When monoclinic TiSiO₄ (space group C2/m) (ε_[010] = +3%, uniaxial) is calculated with DFT-PBEsol, the volume is 10.1 Å3/atom.
When Hg3ZnTe4 (space group Cmmm) is calculated with PET-MAD-S 1.6 (machine-learned potential), the volume is 27.5 Å3/atom.
When orthorhombic MoAg (space group Cmmm) is calculated with DFT-PBEsol, the volume is 15.8 Å3/atom.
When Ge-I is calculated with SCAN, the volume is 22.8 Å3/atom. In experiments on it, the volume is 22.64 Å³/atom (298 K, diffraction).
We ran DFT-PBE on monoclinic ordered Ga₀.₂₅Al₀.₇₅ (space group C2/m) and found that its volume is 17.0 Å3/atom.
We ran MACE-MPA-0 (machine-learned potential) on rhombohedral Sn₂Si₃C₄Ge (space group R3m) ((0001) plane strained biaxially by -0.5%) and found that its volume is 14.7 Å3/atom.
When tetragonal NbCu (space group P4/mmm) is calculated with PET-OMAD-S (machine-learned potential), the volume is 14.5 Å3/atom.
When tetragonal LaAlGe (space group I4₁md) is calculated with DFT-PBE, the volume is 23.7 Å3/atom. In experiments on LaAlGe (I41md), the volume is 23.23 Å³/atom (diffraction).
When trigonal ordered Ge₀.₇₅Si₀.₂₅ (space group P3̄m1) is calculated with DFT (LDA), the volume is 21.9 Å3/atom.
When GaBi (space group R-3m) is calculated with DFT (r2SCAN), the volume is 26.4 Å3/atom.
When tetragonal AgInI₂ (space group I4/mcm) ((110) plane strained biaxially by +2%) is calculated with DFT-PBEsol, the volume is 32.0 Å3/atom.
We ran MACE-MPA-0 (machine-learned potential) on monoclinic NiAg₁₁Sn₃Sb (space group Pm) and found that its volume is 19.0 Å3/atom.
We ran PET-MAD-S 1.6 (machine-learned potential) on tetragonal ordered Hf₀.₂₅Zr₀.₇₅S₂ (space group I4̄2m) (P = 1.5 GPa) and found that its volume is 20.8 Å3/atom.
When L12 FeNi3 (space group Pm-3m) (+1.5% uniaxial strain along [111]) is calculated with DFT-PBEsol, the volume is 10.7 Å3/atom. When unstrained FeNi3 (Pm-3m) is measured, the volume is 11.14 Å³/atom (diffraction).
We ran r2SCAN+rVV10 on epsilon-FeSi (space group P213) (-1% biaxial strain in the (111) plane) and found that its volume is 10.5 Å3/atom.
When orthorhombic ordered Hf₀.₇₅Zr₀.₂₅O₂ (space group Amm2) is calculated with MACE-MPA-0+D3(BJ) (machine-learned potential), the volume is 11.2 Å3/atom.
When trigonal BAlNSb (space group P3m1) (P = 4 GPa) is calculated with PET-OMAD-S (machine-learned potential), the volume is 14.0 Å3/atom.
When rhombohedral LiNO₃ (space group R3̄c) is calculated with PET-MAD-S 1.6 (machine-learned potential), the volume is 9.5 Å3/atom.
When monoclinic ordered Ge₁.₅Si₁.₅N₄ (space group Cc) ((100) plane strained biaxially by -1.5%) is calculated with DFT-PBEsol, the volume is 11.2 Å3/atom.
We ran DFT-PBEsol on trigonal Ga₄Al₂N₃As₃ (space group P3m1) and found that its volume is 16.4 Å3/atom.
When trigonal BaSr₂Hf₃O₉ (space group P3̄m1) is calculated with AM05, the volume is 14.0 Å3/atom.
We ran PET-MAD-S 1.6 (machine-learned potential) on rhombohedral InGaNAs (space group R3m) and found that its volume is 19.0 Å3/atom.
We ran DFT-PBEsol on PbGe2 (space group P-3m1) and found that its volume is 28.5 Å3/atom.
When 15R-SiC (space group R3m) is calculated with PBE+D4, the volume is 10.3 Å3/atom. Measurements on SiC (P3m1) find a volume of 10.34 Å³/atom (diffraction).
When monoclinic CaHg₂ZrS₄ (space group Pc) is calculated with DFT-PBEsol, the volume is 23.2 Å3/atom.
We ran PET-OMat-S+D3(BJ) (machine-learned potential) on CdCl2-type NiCl₂ and found that its volume is 19.4 Å3/atom. As measured, it has a volume of 20.31 Å³/atom (diffraction).
We ran DFT-PBE on L12 LaPb₃ and found that its volume is 30.8 Å3/atom. Measurements on it find a volume of 29.52 Å³/atom (diffraction).
We ran SevenNet-0 (machine-learned potential) on KNbSe3 (space group R3m) and found that its volume is 28.3 Å3/atom.
When rhombohedral B₂NP (space group R3m) ((0001) plane strained biaxially by +1%) is calculated with PET-MAD-S 1.6 (machine-learned potential), the volume is 9.0 Å3/atom.
When MnFePtCo (space group P4mm) is calculated with DFT-PBE, the volume is 13.2 Å3/atom.
We ran DFT (r2SCAN) on VNb3N4 (space group R-3m) (at 16 GPa) and found that its volume is 9.8 Å3/atom.
When Pb4NF4Cl (space group Cm) is calculated with DFT (LDA), the volume is 19.7 Å3/atom.